Relaxed structures from a DFT study of Sn on Ba's site in BaTiO3 (R3m)

They can include metastable forms and reference structures, such as a clean host or a free molecule. Learned potentials proposed many of the starting structures, and made any amorphous part.

A periodic cell (Ba11O36SnTi12, charge +2), relaxed in r2SCAN with forces of up to 0.17 eV/Å left:
60
Lattice="-5.6797 6.5584 -4.6628 2.8399 8.198 4.6628 5.6797 6.5584 -4.6628" pbc="T T T"
Ba 0.001 9.894 -7.01
O -1.416 12.306 -6.876
O 1.424 12.303 -6.88
O 0.006 14.753 -6.914
O 1.43 17.209 -6.861
Ti 0.003 13.132 -6.011
Ti -2.767 8.227 -5.813
Ti 2.774 8.218 -5.828
Ba -2.841 11.469 -4.667
Ba 2.855 11.478 -4.663
O -1.404 9.04 -4.601
O 1.409 9.037 -4.603
O -4.249 9.068 -4.569
O 4.262 9.051 -4.572
O 1.468 14.01 -4.582
O 4.226 13.991 -4.588
O 2.849 16.513 -4.564
O -2.719 6.601 -4.486
O 2.733 6.602 -4.484
O 0.01 11.433 -4.543
Ti -2.789 5.037 -3.558
Ti 5.683 9.747 -3.62
Ti 0.021 9.86 -3.567
Ti 2.778 5.045 -3.544
Ti 2.833 14.691 -3.534
O -2.834 13.057 -2.365
Ba 0.05 13.104 -2.366
Ba 5.627 13.068 -2.356
Ba 0.003 3.245 -2.291
Ba -2.846 8.175 -2.318
Ba 2.864 8.218 -2.337
O 2.832 13.111 -2.273
O -0.006 17.931 -2.277
O 5.691 17.924 -2.279
O -1.401 5.715 -2.234
O 1.411 5.721 -2.229
O 0.004 8.135 -2.249
O -1.42 10.642 -2.228
O 1.437 10.649 -2.231
O 4.196 10.674 -2.188
O 1.368 15.582 -2.245
O 4.32 15.571 -2.244
O -1.529 15.368 -1.894
Ti -0.004 6.549 -1.24
Ti -2.843 11.3 -1.247
Ti 2.841 11.464 -1.23
Sn -2.843 14.247 -0.705
Ba 0 9.843 0.022
Ba 5.674 9.853 0.029
O -1.54 12.707 -0.034
O 7.224 12.704 -0.032
Ba 2.843 14.761 -0.007
O -0.002 4.894 0.109
O 1.423 7.427 0.071
O 4.261 7.45 0.075
O 1.339 12.326 0.077
O 4.324 12.335 0.089
O 2.826 9.839 0.184
Ti 2.844 8.148 0.997
O 1.523 8.801 2.754

A periodic cell (Ba11O36SnTi12), relaxed in r2SCAN with forces of up to 0.11 eV/Å left:
60
Lattice="-5.6797 6.5584 -4.6628 2.8399 8.198 4.6628 5.6797 6.5584 -4.6628" pbc="T T T"
Ba 0 9.866 -6.999
O -2.846 9.796 -6.884
O 2.852 9.791 -6.894
O -1.417 12.3 -6.851
O 1.425 12.295 -6.861
O 0.006 14.768 -6.868
O 1.459 17.251 -6.881
Ti 0.006 13.119 -5.979
O -2.816 6.544 -4.559
O 2.823 6.546 -4.554
Ba -0.001 6.552 -4.648
O -1.399 9.031 -4.565
O 1.406 9.029 -4.569
O -4.267 9.064 -4.564
O 4.278 9.056 -4.562
O 0.007 11.442 -4.554
Ba -2.845 11.479 -4.638
Ba 2.853 11.478 -4.646
O 1.456 13.972 -4.56
O 4.232 13.975 -4.562
O 2.843 16.409 -4.569
O 1.394 18.872 -4.568
O -1.442 13.969 -4.55
Ti 0.006 9.848 -3.561
Ti 5.684 9.794 -3.584
Ti 2.835 14.732 -3.561
Ba -0.005 3.297 -2.321
Ba -2.855 8.183 -2.335
Ba 2.86 8.191 -2.341
Ba 0.002 13.112 -2.33
Ba 5.674 13.105 -2.324
O -1.39 5.762 -2.222
O 1.4 5.763 -2.224
O 0.002 8.185 -2.228
O -1.45 10.687 -2.235
O 1.444 10.673 -2.228
O 4.224 10.684 -2.212
O 2.838 13.111 -2.242
O 1.381 15.601 -2.236
O 4.299 15.598 -2.23
O -2.837 13.172 -2.147
O -1.451 15.563 -2.137
Ti 0.002 6.549 -1.242
Ti -2.844 11.422 -1.187
Ti 2.838 11.481 -1.228
Ti 0.026 16.413 -1.204
Ti 5.648 16.417 -1.209
Ba 0.003 9.841 0.015
Ba 5.676 9.849 0.019
O 0 4.907 0.108
O 1.444 7.404 0.115
O 2.836 9.83 0.119
O -1.383 12.306 0.095
O 1.395 12.322 0.098
O 4.289 12.325 0.106
Ti 2.844 8.195 1.059
Ti -0.031 13.146 1.072
Ti 5.708 13.149 1.077
O 1.452 8.998 2.529
Sn 2.824 8.175 4.197

A periodic cell (Ba11O36SnTi12, charge +1, atomic moments summing to 0.8 μB), relaxed in r2SCAN with forces of up to 0.17 eV/Å left:
60
Lattice="-5.6797 6.5584 -4.6628 2.8399 8.198 4.6628 5.6797 6.5584 -4.6628" pbc="T T T"
Ba -0.001 9.875 -7.003
O -2.842 9.754 -6.935
O -1.419 12.3 -6.874
O 1.425 12.297 -6.881
O 0.006 14.763 -6.899
O 1.444 17.226 -6.881
Ti 0.003 13.121 -6.009
Ba 0 6.559 -4.663
Ba -2.839 11.478 -4.657
Ba 2.851 11.474 -4.669
O -1.406 9.029 -4.589
O 1.408 9.028 -4.594
O -4.253 9.069 -4.576
O 4.261 9.058 -4.581
O 0.01 11.436 -4.552
O 1.462 13.989 -4.58
O 4.23 13.976 -4.584
Ba -0.002 16.401 -4.648
O 2.846 16.475 -4.578
O -2.77 6.574 -4.529
O 2.775 6.572 -4.525
Ti 5.683 9.75 -3.618
Ti 0.012 9.845 -3.581
Ti 2.833 14.682 -3.538
Ba 0.026 13.104 -2.355
Ba 0.008 3.262 -2.311
Ba -2.847 8.169 -2.326
Ba 2.863 8.199 -2.344
O -2.835 13.135 -2.255
O 2.834 13.115 -2.275
Ba 5.654 13.077 -2.348
O 1.379 15.585 -2.252
O 5.69 17.946 -2.275
O -1.401 5.726 -2.243
O 1.41 5.732 -2.239
O 0.005 8.148 -2.243
O -1.431 10.66 -2.24
O 1.44 10.656 -2.237
O 4.205 10.677 -2.209
O 4.306 15.574 -2.248
O -1.487 15.453 -2.036
Ti -0.002 6.537 -1.25
Ti -2.843 11.329 -1.21
Ti 2.841 11.452 -1.231
Ti 0.039 16.412 -1.194
Ti 5.645 16.4 -1.204
Ba -0.002 9.835 0.013
O -1.483 12.535 0.01
O 7.166 12.537 0.01
O -0.004 4.897 0.1
O 1.433 7.409 0.081
O 4.252 7.429 0.083
O 2.83 9.839 0.142
O 1.363 12.322 0.075
O 4.308 12.325 0.082
Ti 2.846 8.163 1.023
Ti 0.017 13.194 1.077
Ti 5.655 13.199 1.089
O 1.486 8.887 2.624
Sn 2.837 7.817 4.084

A periodic cell (Ba11O36SnTi12, charge +2), relaxed in r2SCAN with forces of up to 0.19 eV/Å left:
60
Lattice="-5.6797 6.5584 -4.6628 2.8399 8.198 4.6628 5.6797 6.5584 -4.6628" pbc="T T T"
Ba 0.051 9.886 -6.984
O -1.449 12.284 -6.938
O 1.389 12.387 -6.875
Ti -0.039 13.123 -5.996
Ti 2.84 8.032 -5.684
Ba 2.82 11.512 -4.656
Ba -0.026 6.552 -4.634
O -1.541 9.029 -4.593
O 1.327 9.014 -4.599
O -0.029 11.44 -4.581
O 1.464 14.024 -4.55
O 4.227 13.95 -4.587
Ba -0.001 16.396 -4.63
O 2.896 16.488 -4.571
O 2.709 6.564 -4.52
O 4.061 9.121 -4.486
Ti 5.525 9.742 -3.574
Ti 2.866 14.715 -3.561
Ti 0.081 9.909 -3.506
Ti -2.798 4.875 -3.443
O -2.869 3.348 -2.381
Ba 0.075 13.087 -2.372
Ba -0.012 3.262 -2.303
O -1.462 5.769 -2.317
Ba -2.887 8.204 -2.344
Ba 2.799 8.191 -2.279
O 1.391 10.635 -2.308
O -4.191 10.682 -2.263
O 2.847 13.128 -2.263
Ba 5.707 13.088 -2.301
O -1.374 15.51 -2.319
O 4.428 15.59 -2.252
O 2.769 3.296 -2.232
O 1.339 5.765 -2.193
O -0.042 8.164 -2.23
O 5.606 8.216 -2.175
O -1.436 10.743 -2.195
O 4.208 10.68 -2.197
O -2.812 13.246 -2.163
O 1.478 15.654 -2.247
Ti -0.009 6.587 -1.234
Ti -2.853 11.407 -1.191
Ti 2.912 11.522 -1.162
Ti 0.181 16.439 -1.215
Sn -2.261 14.721 -0.631
O 1.022 2.042 0.025
Ba 2.821 4.918 0.034
Ba 0.006 9.849 0.022
O 1.291 12.351 0.019
O -0.162 14.819 -0.048
O -0.007 4.779 0.105
O 1.376 7.402 0.14
O 4.183 7.353 0.054
O 2.771 9.827 0.117
O 4.17 12.304 0.077
O 6.953 12.308 0.079
O -1.672 12.752 0.077
Ti 2.875 8.164 1.029
Ti 5.741 13.091 1.16
O 1.664 8.953 2.896

A periodic cell (Ba11O36SnTi12, charge +2), relaxed in r2SCAN with forces of up to 0.20 eV/Å left:
60
Lattice="-5.6797 6.5584 -4.6628 2.8399 8.198 4.6628 5.6797 6.5584 -4.6628" pbc="T T T"
O -1.347 12.243 -7.176
O -0.012 14.536 -7.142
Ba 0.007 9.843 -6.947
O 1.444 12.349 -6.935
Ti -2.746 8.243 -5.808
Ti 2.956 8.117 -5.744
Ti 0.001 13.116 -5.596
O 4.113 9.009 -4.663
O 2.755 6.539 -4.645
Ba -0.008 6.557 -4.628
O -1.555 9.03 -4.58
O 1.319 9.021 -4.599
Ba -2.837 11.48 -4.641
O -0.046 11.476 -4.624
Ba 2.847 11.495 -4.603
O 1.318 13.941 -4.611
O 4.173 13.939 -4.585
Ba -0.023 16.39 -4.602
O -2.968 6.575 -4.521
O 2.803 16.409 -4.523
Sn -4.999 6.656 -3.991
Ti 0.11 9.802 -3.458
Ti 2.925 14.845 -3.477
Ti 5.657 9.901 -3.439
Ti -2.672 4.868 -3.328
O 7.037 10.564 -2.352
Ba 0.048 3.244 -2.263
O -1.418 5.678 -2.289
O 1.402 5.762 -2.266
O -0.047 8.184 -2.285
Ba 2.884 8.175 -2.288
O 1.345 10.604 -2.323
O 4.252 10.576 -2.288
O 2.785 13.026 -2.255
Ba 5.636 13.136 -2.32
O 4.193 15.537 -2.296
O 5.604 18.043 -2.343
O 2.781 3.244 -2.237
Ba -2.761 8.29 -2.185
Ba -0.018 13.143 -2.219
O 1.349 15.563 -2.196
O -1.511 10.786 -2.11
Ti 0.124 6.58 -1.163
Ti -2.887 11.664 -1.202
Ti 2.873 11.532 -1.121
O 1.169 2.088 0.024
O 0.002 4.807 0.05
O 1.315 7.347 0.005
O 4.222 7.322 -0.022
Ba 0.01 9.838 0.036
O 6.882 12.218 -0.031
O 1.306 12.28 0.04
O 4.129 12.251 0.023
O 2.782 9.768 0.064
O -1.851 12.812 0.056
Ti 5.8 13.156 1.13
Ti 2.845 8.28 1.268
O 2.694 6.513 2.268
O 4.198 8.922 2.316
O 1.371 9.021 2.372

A periodic cell (Ba11O36SnTi12, charge +1, atomic moments summing to 0.8 μB), relaxed in r2SCAN with forces of up to 0.16 eV/Å left:
60
Lattice="-5.6797 6.5584 -4.6628 2.8399 8.198 4.6628 5.6797 6.5584 -4.6628" pbc="T T T"
O -2.815 9.861 -6.964
Ba -0.043 9.859 -6.983
O 2.845 9.804 -6.928
O -1.389 12.312 -6.893
O 1.431 12.296 -6.908
O 0.009 14.762 -6.891
O 1.456 17.249 -6.901
Ti -0.001 13.114 -5.993
Ti 2.721 8.247 -5.852
Ti -2.983 8.109 -5.764
Ba -0.018 6.539 -4.627
O -2.8 6.577 -4.618
O 3.025 6.551 -4.612
O -4.231 9.04 -4.61
O -1.386 9.03 -4.573
O 1.433 8.984 -4.597
O 4.289 9.04 -4.573
O 0.016 11.425 -4.563
Ba 2.812 11.479 -4.647
O 4.281 13.919 -4.625
O -1.449 13.955 -4.562
O 1.45 13.961 -4.578
O 2.837 16.434 -4.609
O 1.521 19.01 -4.634
Ti 5.638 9.776 -3.578
Ti -0.069 9.853 -3.551
Ti 2.705 4.85 -3.396
Ti 2.703 14.716 -3.442
Ba 5.592 13.058 -2.351
Ba -0.048 3.265 -2.303
O 1.455 5.731 -2.307
Ba -2.881 8.168 -2.313
Ba 2.836 8.171 -2.331
O -1.437 10.678 -2.271
Ba -0.047 13.104 -2.304
O 2.826 13.121 -2.279
O -1.372 15.615 -2.254
O 1.452 15.569 -2.294
O 4.307 15.578 -2.25
O -1.39 5.749 -2.247
O 0.008 8.16 -2.24
O 1.444 10.665 -2.234
O 4.214 10.663 -2.242
O -2.846 13.234 -2.133
Ti -0.128 6.599 -1.171
Ti -2.869 11.351 -1.159
Ti 2.799 11.424 -1.208
Sn 7.926 14.423 -0.43
Ba 2.818 4.929 0.026
Ba -0.017 9.822 0.026
Ba 5.651 9.838 0.027
O 0.012 4.863 0.092
O 1.45 7.387 0.105
O 2.817 9.843 0.095
O -1.378 12.308 0.08
O 1.391 12.329 0.081
O 4.302 12.326 0.069
Ti 2.833 8.174 1.068
Ti -0.068 13.103 1.079
O 1.49 8.971 2.548

A periodic cell (Ba11O36SnTi12), relaxed in r2SCAN with forces of up to 0.18 eV/Å left:
60
Lattice="-5.6797 6.5584 -4.6628 2.8399 8.198 4.6628 5.6797 6.5584 -4.6628" pbc="T T T"
Ba -0.054 9.845 -6.997
O 2.863 9.784 -6.955
O 1.484 12.243 -6.974
O -1.37 12.288 -6.986
O 0.012 14.679 -6.999
Ti 2.713 8.261 -5.868
Ti -0.105 13.137 -5.862
O -4.202 8.988 -4.682
O 1.474 8.968 -4.657
Ba 2.806 11.467 -4.658
O -1.369 13.897 -4.691
O 2.857 16.42 -4.695
O 1.451 18.792 -4.694
O 2.986 6.519 -4.613
Sn 5.226 6.798 -4.587
O 4.343 8.889 -4.626
O -1.376 9.007 -4.631
O 0.022 11.426 -4.638
O 1.455 13.934 -4.65
Ti -3.014 4.995 -3.552
Ti 2.726 4.892 -3.471
Ti -0.121 9.87 -3.527
Ti 5.624 9.915 -3.467
Ti 2.719 14.697 -3.454
O -1.377 10.618 -2.359
O 4.301 10.618 -2.355
O -2.824 13.096 -2.377
O 2.855 13.137 -2.359
O 1.466 15.548 -2.358
Ba -0.054 3.264 -2.316
O -1.374 5.732 -2.298
O 1.47 5.704 -2.346
O 0.023 8.145 -2.295
Ba -2.891 8.19 -2.335
Ba 2.783 8.207 -2.288
O -4.255 10.63 -2.332
O 1.456 10.663 -2.304
Ba -0.063 13.11 -2.308
Ba 5.641 13.118 -2.299
O -1.367 15.579 -2.339
O 4.303 15.569 -2.295
O 0.019 18.01 -2.322
Ti -0.125 6.599 -1.195
Ti -0.153 16.381 -1.162
Ti 2.705 11.424 -1.11
Ti -2.93 11.463 -1.084
O 0.009 4.851 0.031
Ba 2.803 4.916 -0.004
O -1.378 7.344 -0.011
O 1.46 7.387 0.049
Ba -0.043 9.817 0.012
Ba 5.633 9.814 0.018
O 2.853 9.876 -0.008
O -1.384 12.255 0.014
O 1.456 12.277 -0.013
O 4.301 12.324 0.026
O 0.057 14.725 0.017
Ba 2.802 14.753 -0.002
Ti 2.745 8.117 1.251
O 1.487 8.97 2.369

A periodic cell (Ba11O36SnTi12), relaxed in r2SCAN with forces of up to 0.11 eV/Å left:
60
Lattice="-5.6797 6.5584 -4.6628 2.8399 8.198 4.6628 5.6797 6.5584 -4.6628" pbc="T T T"
Ba -0.032 9.867 -6.997
O 2.841 9.837 -6.926
O -1.399 12.343 -6.882
O 1.43 12.327 -6.889
O 0.012 14.801 -6.894
O 1.447 17.267 -6.902
Ti 0.005 13.137 -5.983
Ba -0.013 6.571 -4.658
Ba 2.841 11.493 -4.665
O -2.801 6.595 -4.616
O 2.924 6.584 -4.607
O 1.413 9.035 -4.591
O -1.387 9.065 -4.575
O 4.283 9.083 -4.578
O 0.014 11.468 -4.578
O 1.444 13.99 -4.576
O 4.222 13.985 -4.584
O 2.824 16.429 -4.59
Ti 5.685 9.792 -3.603
Ti -0.021 9.863 -3.58
Ti 2.799 14.755 -3.565
Ba -2.858 8.197 -2.352
Ba -0.035 3.278 -2.318
O 2.843 3.337 -2.299
O 1.416 5.784 -2.282
Ba 2.848 8.206 -2.35
O -1.454 10.706 -2.258
Ba -0.034 13.125 -2.338
O 2.82 13.133 -2.258
Ba 5.638 13.104 -2.35
O -1.388 15.631 -2.268
O 1.39 15.628 -2.258
O -1.386 5.79 -2.243
O 0.003 8.201 -2.242
O 1.433 10.693 -2.246
O 4.21 10.707 -2.236
O -2.856 13.185 -2.173
O 4.294 15.613 -2.246
Ti 2.815 11.482 -1.252
Ti -0.024 6.568 -1.237
Ti -2.867 11.44 -1.213
Ti -0.058 16.312 -1.184
Ti 5.618 16.415 -1.213
Sn 8.134 14.574 -0.296
Ba 2.832 4.937 0.005
Ba -0.012 9.847 0.003
Ba 5.658 9.848 0.008
O 1.431 2.541 0.058
O 0.003 4.931 0.072
O 1.441 7.412 0.094
O 4.226 7.421 0.091
O 2.817 9.848 0.091
O -1.382 12.325 0.083
O 1.382 12.352 0.083
O 4.283 12.35 0.075
O 7.116 12.409 0.057
Ti 2.83 8.208 1.069
Ti -0.055 13.117 1.076
Ti 5.615 13.069 1.167
O 1.438 9.017 2.487

A periodic cell (Ba11O36SnTi12), relaxed in r2SCAN with forces of up to 0.14 eV/Å left:
60
Lattice="-5.6797 6.5584 -4.6628 2.8399 8.198 4.6628 5.6797 6.5584 -4.6628" pbc="T T T"
Ba -0.041 9.849 -6.985
O -2.82 9.855 -6.961
O 2.842 9.814 -6.928
O -1.397 12.303 -6.883
O 1.432 12.296 -6.892
O 0.009 14.767 -6.879
O 1.449 17.233 -6.909
Ti -0.01 13.117 -5.98
Ti -2.986 8.124 -5.769
Ba -0.017 6.547 -4.629
O 2.954 6.547 -4.618
O -2.79 6.577 -4.616
O -4.23 9.049 -4.608
O -1.388 9.029 -4.581
O 1.428 8.996 -4.6
O 4.28 9.055 -4.574
O 0.012 11.433 -4.567
Ba 2.811 11.477 -4.641
O 4.285 13.914 -4.624
O 1.447 13.956 -4.578
O 2.838 16.417 -4.613
O 1.483 18.933 -4.639
Ti 5.628 9.792 -3.569
Ti -0.072 9.855 -3.549
Ti 2.723 4.862 -3.436
Ti 2.708 14.727 -3.449
Ba -0.044 3.259 -2.301
O 1.454 5.722 -2.306
Ba -2.877 8.178 -2.314
Ba 2.84 8.17 -2.331
O -1.427 10.663 -2.277
Ba -0.054 13.107 -2.303
O 2.833 13.122 -2.275
Ba 5.623 13.085 -2.319
O -1.369 15.617 -2.269
O 1.448 15.568 -2.298
O 4.292 15.58 -2.26
O -1.387 5.743 -2.246
O 0.014 8.157 -2.242
O 1.442 10.664 -2.24
O 4.227 10.668 -2.248
O -2.853 13.182 -2.202
Ti -0.116 6.597 -1.171
Ti -2.902 11.395 -1.163
Ti 2.8 11.419 -1.202
Ti 5.587 16.398 -1.19
Sn 8.103 14.533 -0.277
Ba 2.818 4.924 0.023
Ba -0.03 9.825 0.026
Ba 5.644 9.831 0.031
O 0.012 4.869 0.098
O 1.445 7.386 0.088
O 4.227 7.398 0.095
O 2.817 9.848 0.079
O -1.372 12.298 0.081
O 1.393 12.324 0.077
O 4.288 12.315 0.069
Ti 2.816 8.156 1.102
Ti -0.067 13.097 1.093
O 1.448 8.991 2.477

A periodic cell (Ba25O78SnTi26, charge +2), relaxed in r2SCAN with forces of up to 0.11 eV/Å left:
130
Lattice="-2.8399 11.4772 -4.6628 -8.5196 -1.6396 -9.3255 -5.6797 6.5584 9.3255" pbc="T T T"
O -9.93 4.104 -11.563
O -9.942 9.055 -11.537
Ti -11.363 9.867 -10.65
Ba -8.535 8.195 -9.318
O -8.525 3.25 -9.224
O -9.967 5.754 -9.235
O -11.363 8.164 -9.213
O -12.801 10.683 -9.216
O -9.907 10.695 -9.215
O -7.12 10.668 -9.236
O -14.21 13.093 -9.203
Ti -8.525 1.571 -8.259
Ti -11.356 6.561 -8.26
Ti -8.532 11.472 -8.245
Ba -8.521 4.899 -7.001
Ba -11.353 9.835 -6.998
Ba -5.746 9.8 -7.004
O -8.525 0.024 -6.875
O -9.976 2.481 -6.874
O -7.062 2.488 -6.868
O -11.364 4.89 -6.898
O -5.675 4.894 -6.902
O -12.82 7.378 -6.862
O -9.925 7.386 -6.881
O -7.132 7.376 -6.892
O -8.526 9.806 -6.884
O -12.745 12.302 -6.88
O -9.949 12.315 -6.877
Ti -11.344 3.284 -5.923
Ti -5.69 3.28 -5.912
Ti -8.537 8.18 -5.909
Ti -11.348 13.116 -5.912
Ba -8.511 1.653 -4.652
O -4.146 9.443 -4.677
O -15.733 14.341 -4.684
O -9.907 4.125 -4.564
O -7.109 4.135 -4.553
O -8.519 6.547 -4.551
Ba -5.697 6.549 -4.645
Ba -11.345 6.559 -4.644
O -12.774 9.02 -4.558
O -6.999 9.05 -4.559
Ba -14.175 11.467 -4.632
Ba -8.564 11.471 -4.65
O -12.872 13.961 -4.563
O -5.663 1.629 -4.533
O -4.206 4.152 -4.542
O -9.967 9.022 -4.544
O -11.372 11.436 -4.548
O -5.812 11.55 -4.48
O -9.921 13.95 -4.548
Ti -8.509 4.925 -3.58
Ti -11.379 9.827 -3.567
Ti -2.817 4.839 -3.503
Ti -5.747 9.972 -3.517
Ti -14.144 14.877 -3.529
O -2.786 3.223 -2.259
Ba -11.298 3.251 -2.342
Ba -5.678 3.285 -2.315
Ba -14.191 8.144 -2.259
Ba -8.515 8.199 -2.323
O -5.622 8.175 -2.278
Ba -2.833 8.265 -2.344
O -14.247 13.076 -2.273
Ba -11.38 13.111 -2.332
Ba -5.675 13.146 -2.289
O -4.161 0.832 -2.219
O -8.51 3.251 -2.225
O -10.015 5.732 -2.222
O -4.269 5.747 -2.222
O -7.071 5.768 -2.228
O -11.421 8.087 -2.228
O -9.916 10.645 -2.214
O -7.107 10.643 -2.221
O -12.81 10.653 -2.236
O -4.261 10.699 -2.208
O -8.517 13.058 -2.23
O -12.77 15.563 -2.224
O -12.887 5.509 -1.882
Ti -5.646 6.591 -1.27
Ti -14.218 11.462 -1.253
Ti -8.554 11.49 -1.223
Ti -2.909 1.637 -1.098
Ti -11.284 6.57 -1.112
Ba -8.479 4.927 -0.004
Ba -2.83 4.931 0.018
Ba -11.379 9.833 0.008
Ba -5.668 9.844 0.014
Ba -8.523 14.728 -0.004
O -4.265 2.481 0.073
O -1.427 2.499 0.117
O -5.676 4.878 0.113
O -12.788 7.407 0.128
O -9.931 7.396 0.078
O -7.124 7.405 0.096
O -4.247 7.395 0.088
O -8.516 9.799 0.12
O -12.759 12.314 0.081
O -9.954 12.297 0.092
O -7.08 12.305 0.114
O -11.356 14.713 0.105
O -11.231 4.968 0.188
Ti -5.701 3.312 1.107
Ti -8.483 8.22 1.109
Ti -11.386 13.096 1.076
Ti -5.661 13.11 1.072
Ba -5.671 6.567 2.309
Ba -8.522 11.428 2.342
O -8.526 16.312 2.311
O -7.121 4.098 2.43
O -4.252 4.106 2.438
O -8.529 6.503 2.422
Ba -11.375 6.59 2.362
O -9.951 9.023 2.447
O -5.68 11.433 2.442
O -7.088 9.005 2.452
O -9.928 13.925 2.453
O -7.109 13.925 2.463
Ti -8.523 4.927 3.421
Ti -5.661 9.858 3.427
Ti -8.519 14.57 3.424
Sn -8.519 17.509 3.971
O -7.104 5.763 4.742
Ba -8.537 8.196 4.675
O -4.275 5.78 4.76
O -7.13 10.7 4.773
O -8.516 13.217 4.769
O -5.697 8.163 4.875
Ti -5.687 6.496 5.676
O -6.998 7.155 7.444

A periodic cell (Ba25O78SnTi26), relaxed in r2SCAN with forces of up to 0.11 eV/Å left:
130
Lattice="-2.8399 11.4772 -4.6628 -8.5196 -1.6396 -9.3255 -5.6797 6.5584 9.3255" pbc="T T T"
O -9.92 4.11 -11.562
O -9.936 9.014 -11.534
Ti -11.36 9.834 -10.65
Ba -8.52 8.196 -9.317
O -8.518 3.246 -9.226
O -9.963 5.748 -9.225
O -11.359 8.158 -9.223
O -12.815 10.674 -9.223
O -9.905 10.679 -9.224
O -7.116 10.671 -9.228
O -14.204 13.089 -9.222
Ti -8.519 1.592 -8.256
Ti -11.358 6.558 -8.244
Ti -8.523 11.471 -8.248
Ba -8.52 4.903 -6.994
Ba -11.357 9.836 -7.002
Ba -5.686 9.833 -6.988
O -8.519 0.005 -6.872
O -9.97 2.47 -6.889
O -7.064 2.475 -6.889
O -11.363 4.884 -6.884
O -5.674 4.897 -6.893
O -12.808 7.391 -6.887
O -9.916 7.388 -6.887
O -7.12 7.389 -6.891
O -8.518 9.812 -6.894
O -12.754 12.311 -6.891
O -9.954 12.313 -6.889
Ti -11.35 3.262 -5.909
Ti -5.681 3.271 -5.911
Ti -8.513 8.196 -5.904
Ti -11.36 13.116 -5.903
Ba -8.517 1.637 -4.653
Ba -11.352 6.558 -4.654
Ba -5.686 6.559 -4.654
Ba -14.189 11.481 -4.653
Ba -8.517 11.466 -4.654
O -5.673 1.62 -4.561
O -9.914 4.11 -4.559
O -7.119 4.113 -4.56
O -4.224 4.121 -4.557
O -8.519 6.529 -4.56
O -12.758 9.028 -4.566
O -9.963 9.026 -4.562
O -7.071 9.032 -4.562
O -4.287 9.018 -4.569
O -11.357 11.448 -4.563
O -5.694 11.455 -4.57
O -15.589 13.936 -4.57
O -12.802 13.949 -4.561
O -9.905 13.947 -4.559
Ti -8.514 4.911 -3.578
Ti -2.834 4.918 -3.571
Ti -11.36 9.835 -3.579
Ti -5.643 9.857 -3.594
Ti -14.234 14.776 -3.592
Ba -11.351 3.271 -2.322
Ba -5.676 3.279 -2.326
Ba -14.196 8.204 -2.323
Ba -8.509 8.199 -2.334
Ba -2.836 8.217 -2.339
Ba -11.368 13.117 -2.331
Ba -5.662 13.101 -2.339
O -4.202 0.837 -2.23
O -2.821 3.242 -2.24
O -8.516 3.255 -2.227
O -9.985 5.749 -2.232
O -7.078 5.747 -2.228
O -4.275 5.746 -2.233
O -11.373 8.15 -2.234
O -5.677 8.16 -2.227
O -12.802 10.664 -2.234
O -9.922 10.663 -2.229
O -7.13 10.671 -2.226
O -4.264 10.654 -2.207
O -14.2 13.08 -2.226
O -8.521 13.091 -2.229
O -12.748 15.594 -2.229
O -12.819 5.715 -2.136
Ti -5.671 6.556 -1.251
Ti -2.86 1.654 -1.207
Ti -11.337 6.567 -1.207
Ti -14.204 11.473 -1.245
Ti -8.518 11.471 -1.248
Ba -8.514 4.907 0.007
Ba -2.829 4.924 0.008
Ba -11.367 9.839 0.007
Ba -5.68 9.835 0.007
Ba -8.52 14.748 0.009
O -4.265 2.463 0.092
O -1.407 2.488 0.092
O -11.338 4.896 0.095
O -5.672 4.882 0.106
O -12.789 7.406 0.093
O -9.928 7.383 0.092
O -7.128 7.386 0.104
O -4.24 7.385 0.101
O -8.526 9.804 0.104
O -12.755 12.308 0.101
O -9.966 12.311 0.104
O -7.084 12.309 0.103
O -11.358 14.73 0.098
Ti -5.678 3.276 1.096
Ti -8.518 8.195 1.093
Ti -11.363 13.111 1.084
Ti -5.675 13.108 1.079
Ba -11.377 6.546 2.325
Ba -5.678 6.554 2.333
Ba -8.523 11.474 2.336
O -7.116 4.11 2.431
O -4.238 4.105 2.434
O -8.519 6.533 2.432
O -9.957 9.027 2.432
O -7.081 9.029 2.436
O -5.686 11.453 2.436
O -9.906 13.974 2.43
O -7.139 13.974 2.435
O -8.521 16.453 2.527
Ti -8.53 4.912 3.412
Ti -5.678 9.843 3.416
Ti -8.519 14.723 3.458
Ba -8.526 8.198 4.671
O -7.074 5.754 4.78
O -4.284 5.751 4.784
O -5.681 8.176 4.778
O -7.124 10.678 4.765
O -8.518 13.112 4.75
Ti -5.677 6.557 5.716
O -7.056 7.357 7.19
Sn -5.685 6.54 8.857
